Calculated properties

- Co<sub>2</sub>Sn<sub>3</sub>Pb (space group Fmm2): r2SCAN+rVV10 theoretical band gap 0.0 eV
- SiO<sub>2</sub> (silicon(IV) oxide) (space group Ama2), at 8 GPa: HSE06 hybrid DFT longest O bond length in the first coordination shell 1.609 Å, relative volume change -19.68 %
- Pb<sub>2</sub>I<sub>3</sub>Br (space group P-3m1): DFT-LDA volume per atom 32 Å³/atom
- Ag<sub>2</sub>NiSn (space group P4/nmm): r2SCAN meta-GGA elastic constant C<sub>33</sub> 113.0 GPa, elastic constant C<sub>44</sub> 40.59 GPa, Poisson's ratio from the Hill-averaged bulk and shear moduli 0.381, longitudinal acoustic velocity (polycrystalline average) 3.814 km s⁻¹, shear sound speed (polycrystalline) 1.672 km s⁻¹, Θ<sub>D</sub> (elastic) 220.3 K
- Al<sub>7</sub>PAs<sub>4</sub>Sb<sub>2</sub> (space group R3m): r2SCAN meta-GGA formation energy from the elements -0.5 eV per atom
- triclinic Ag$_{4}$Cd$_{2}$SSeSi$_{2}$Te$_{6}$ (space group P1): r2SCAN meta-GGA volume per atom 30 Å³/atom
- Al<sub>5</sub>B<sub>2</sub>P<sub>2</sub>As<sub>5</sub> (space group R3m), +3% (0001) biaxial strain: DFT (PBEsol) (remark: doubtful: the gap is so narrow that the bands may be inverted) hole eff. mass (directional harmonic avg.) 0.225 m_0
- ZnPd<sub>2</sub>In (space group P4/mmm): DFT (PBEsol) bulk modulus B<sub>0</sub> 152 GPa
- Fe<sub>2</sub>Ni<sub>3</sub>Ge (space group P-3m1): r2SCAN meta-GGA (remark: doubtful: the cells may differ in a second way, such as a distortion that only some of them made, so their differences needn't come from the stated change) total magnetic moment per atom 1.2 μ_B/atom
- BaNi<sub>4</sub>O<sub>8</sub> (space group R-3m): HSE06 hybrid DFT total magnetic moment per atom 0.2 μ_B/atom
- Ta<sub>7</sub>Mo (space group C2/m): r2SCAN meta-GGA volume per atom 18 Å³/atom
- Co<sub>2</sub>FeB<sub>2</sub> (space group P4/mbm): r2SCAN+SOC density of states within about 0.2 eV of the Fermi energy 0.764 states/eV per atom, highest spin moment of any atom 2.410 μB, maximum absolute local orbital moment 0.036 μB
- MgCdZn<sub>2</sub>Se<sub>4</sub> (space group I-4m2): PBEsol+U density of states within about 0.2 eV of the Fermi energy 0.186 states/eV per atom
- MgSnO<sub>3</sub> (magnesium metastannate) (space group P4mm): r2SCAN+rVV10 average electron effective mass 0.25 m_0
- AgInSe<sub>2</sub> (AISe) (space group P4/mmm): r2SCAN meta-GGA ρ<sub>calc</sub> 7.047 g/cm3, mean NN distance 2.784 Å [experimental value: AgInSe2 (chalcopyrite, I-42d): density 5.81 g/cm³ (X-ray)]
- InGa3As2Sb2 (space group Pmm2): r2SCAN meta-GGA theoretical band gap 0.0 eV
- BaTiSe3 (space group Pm-3m): DFT-LDA theoretical band gap 0.0 eV [experimental value: BaTiSe3 (P31c): band gap 0.2 eV (lowest absorption edge in polarised infrared transmission)]
- Fe<sub>3</sub>Ni<sub>2</sub> (space group P-3m1): RPA@PBEsol (remark: doubtful: it includes the strain energy of another functional's geometry) formation energy from the elements 0.3 eV per atom
- Pt<sub>3</sub>Ni<sub>4</sub>Sn (space group C2/m): DFT (PBEsol) density of states within about 0.2 eV of the Fermi energy 1.376 states/eV per atom
- V2Co (space group I4/mcm): RPA@r2SCAN formation energy from the elements -0.1 eV per atom
- Na<sub>2</sub>SiSe<sub>3</sub> (space group Cmc2<sub>1</sub>): BLYP hole eff. mass (directional harmonic avg.) 1.064 m_0
- Mn<sub>3</sub>Sn (space group Pm-3m): r2SCAN meta-GGA (remark: not the ground state) density of states within about 0.2 eV of the Fermi energy 1.086 states/eV per atom, average band velocity magnitude at E<sub>F</sub> 3.265 10⁵ m/s, spin polarization P close to the Fermi level -65.40 %, modulus of rigidity (Hill average) 42.31 GPa, Young's modulus (Voigt–Reuss–Hill average) 102.9 GPa, elastic constant C<sub>11</sub> 95.16 GPa
- Hf<sub>3</sub>Ta<sub>2</sub>N<sub>5</sub> (space group C2/m): DFT (PBEsol) volume per atom 11 Å³/atom
- Ag<sub>2</sub>AsPO<sub>6</sub> (space group C2/m): HSE06 hybrid DFT ρ<sub>calc</sub> 5.660 g/cm3, mean NN distance 1.733 Å, lattice parameter along the a axis 12.32 Å, b lattice parameter 6.240 Å, c 6.374 Å, β angle of the conventional unit cell 90.55 deg